{"formula": "Al₂Ga₃InP₆", "sg": "P3m1, No. 156", "case": "neutral phosphorus vacancy defect (site 4 of 6), 36-atom cell, chemical potentials of the pure elements", "xc": "PBEsol+D3", "remark": "doubtful: it includes the strain energy of another functional's geometry", "defect formation enthalpy ΔH_f [eV]": 3.8}
{"formula": "lonsdaleite Ge", "case": "(0001) facet, H-passivated thin film, t = 10.0 Å", "xc": "rSCAN", "remark": "doubtful: it includes the strain energy of another functional's geometry", "surface energy referenced to the bulk and molecular H₂ [J/m^2]": 0.261}
{"formula": "BiPd₄Ba₂As₃", "sg": "I4mm, No. 107", "case": "copper replacing palladium, doped with 25% copper", "xc": "r²SCAN", "DOS within ~0.4 eV of E_F [states/eV per atom]": 0.303}
{"formula": "GaAl₃N₄", "sg": "P4̄3m, No. 215", "xc": "PET-OMat-S (machine-learned potential)", "aggregate shear-wave velocity V_S [km/s]": 5.516, "Θ_D (elastic) [K]": 820.3}
{"formula": "Ga₂Nb₃", "sg": "P4/mbm, No. 127", "case": "(100) facet, film 10.4 angstroms in thickness", "xc": "GGA-PBE", "E_surf [J/m^2]": 2.5}
{"formula": "Si3Ge2Sn", "sg": "Imm2", "case": "(100) surface, 8.0 Å film, hydrogen-capped", "xc": "r²SCAN", "theoretical min. direct gap [eV]": 1.087}
{"formula": "Pt₅Ni₃GeSi₇", "sg": "Pm, No. 6", "xc": "r²SCAN", "E_f [eV atom⁻¹]": -0.6}
{"formula": "Ga₂La", "sg": "P6/mmm, No. 191", "case": "(112̄0) facet, film 10.7 angstroms in thickness", "xc": "GGA-PBEsol", "DOS within ~0.2 eV of E_F [states/eV per atom]": 0.880}
{"formula": "La₂AsN", "sg": "P4/mmm, No. 123", "xc": "GGA-PBE", "formation energy referenced to the Fm3̄m phases of LaN and LaAs [meV atom⁻¹]": 366.4}
{"formula": "AlNi", "sg": "R3̄m, No. 166", "case": "(101̄0) facet, film 3.9 angstroms in thickness", "xc": "GGA-PBE", "work function φ [eV]": 4.4, "measured": "AlNi (CsCl structure (B2), Pm-3m): work function 4.81 eV ((110) face, photoemission low-energy cutoff)"}
{"formula": "Pb2SSe", "sg": "P4/nmm", "case": "Cl substituting for S, 1 in 8", "xc": "optB88-vdW", "theoretical largest E_g near the Fermi energy [eV]": 0.206, "theoretical ε(lowest unoccupied) − ε(highest occupied) [eV]": 0.000, "measured": "undoped PbS0.5Se0.5 (alloy, Fm-3m): band gap 0.33 eV (300 K)"}
{"formula": "CdH₂O₂", "case": "nitrogen replacing oxygen in a sheet, substitution level 1/14", "xc": "LDA", "remark": "doubtful", "total magnetization of the cell [Bohr magnetons]": 1}
{"formula": "c-BP", "case": "mercury replacing boron, substitution level 1/27", "xc": "mBJ", "remark": "doubtful", "total magnetization of the cell [Bohr magnetons]": 0.407, "largest atomic spin magnetic moment [Bohr magnetons]": 0.055}
{"formula": "SnGeSeTe", "sg": "Pm, No. 6", "xc": "HSE06@PBE", "theoretical min. direct gap [eV]": 0.867}
{"formula": "Hf₂SeS₃", "sg": "P3̄m1, No. 164", "xc": "r2SCAN+D3(BJ)", "ρ_calc [g/cm^3]": 6.363, "average distance from each atom to its closest neighbor [angstrom]": 2.562, "length of lattice vector a [angstrom]": 7.316, "lattice constant c [angstrom]": 5.991, "average nearest-neighbor distance around Hf (CN = 6) [angstrom]": 2.572}
{"formula": "ZnCd₂Te₃", "sg": "Cmc2₁, No. 36", "case": "(110) facet, film 4.4 angstroms in thickness", "xc": "GGA-PBEsol", "average distance from each atom to its closest neighbor [angstrom]": 2.631, "extent of the slab's atomic coordinates along the surface normal [angstrom]": 3.519, "shortest interatomic distance [angstrom]": 2.563}
{"formula": "GeSi₅N₈", "sg": "Pm, No. 6", "case": "aluminum replacing silicon (site 4 of 5), doped with 20% aluminum", "xc": "GGA-PBEsol", "remark": "doubtful", "total magnetization of the cell [Bohr magnetons]": 0.321, "largest atomic spin magnetic moment [Bohr magnetons]": 0.090}
{"formula": "MoTiN₂", "sg": "P3̄m1, No. 164", "case": "(101̄0) facet, film 9.8 angstroms in thickness", "xc": "AM05", "DOS within ~0.2 eV of E_F [states/eV per atom]": 0.446}
{"formula": "Al₃GaP₃As", "sg": "Pmm2, No. 25", "case": "mercury replacing gallium, substitution level 1/4", "xc": "PET-MAD-S 1.6 (machine-learned potential)", "energy of substitution [eV]": 1.7}
{"formula": "SiGe", "sg": "C2/m, No. 12", "case": "neutral germanium vacancy defect (site 2 of 3), supercell size: 36 atoms, chemical potential limit: Ge-rich", "xc": "MS2", "remark": "doubtful: it includes the strain energy of another functional's geometry", "defect formation enthalpy ΔH_f [eV]": 3.8}
{"formula": "PtCdF₆", "sg": "R3̄, No. 148", "case": "indium replacing platinum, substitution level 1/4", "xc": "GGA-PBE", "total magnetization of the cell [Bohr magnetons]": 1, "largest atomic spin magnetic moment [Bohr magnetons]": 0.172}
{"formula": "tetragonal rutile SnO₂", "case": "(100) facet, film 4.8 angstroms in thickness", "xc": "r²SCAN", "CBM depth below vacuum [eV]": 6.1, "measured": "SnO2 (P42/mnm): electron affinity 4.3 eV"}
{"formula": "PbFCl-type BaFCl", "case": "(100) facet, film 4.3 angstroms in thickness", "xc": "r²SCAN", "E_surf [J/m^2]": 0.4}
{"formula": "HfSSe", "sg": "P3m1", "case": "sheet, 1 layer", "xc": "HSE", "CBM depth below vacuum [eV]": 4.8}
{"formula": "In5GaSb5As", "sg": "Cm", "xc": "PBEsol+D3(BJ)", "theoretical band gap [eV]": 0.0}
{"formula": "TiWTaC3", "sg": "P3m1", "case": "(11-20) surface, 9.2 Å film", "xc": "GGA-PBE", "DOS within ~0.2 eV of E_F [states/eV per atom]": 0.373}
{"formula": "B20 MnSi", "case": "(001) facet, film 11.2 angstroms in thickness", "xc": "LDA", "remark": "doubtful: it includes the strain energy of another functional's geometry", "E_surf [J/m^2]": 2.8}
{"formula": "β-TaNO", "sg": "P21/c", "case": "(001) surface, 7.7 Å film", "xc": "GGA-PBE", "E_surf [J/m^2]": 1.5}
{"formula": "rock-salt ZnO", "case": "(001) facet, film 6.4 angstroms in thickness", "xc": "GGA-PBE", "remark": "doubtful: it includes the strain energy of another functional's geometry", "E_surf [J/m^2]": 0.5}
{"formula": "β-Ge₃N₄", "case": "(0001) facet, film 7.8 angstroms in thickness", "xc": "revTPSS", "IP [eV]": 6.0}
{"formula": "MoW₂Si₆", "sg": "C222, No. 21", "case": "(001) facet, film 13.2 angstroms in thickness", "xc": "r2SCAN+D3(BJ)", "work function φ [eV]": 4.2}
{"formula": "Co₂HfSi", "sg": "P4/mmm, No. 123", "xc": "PET-OMat-S (machine-learned potential)", "remark": "without LO-TO splitting", "top zone-centre optical mode [cm-1]": 336}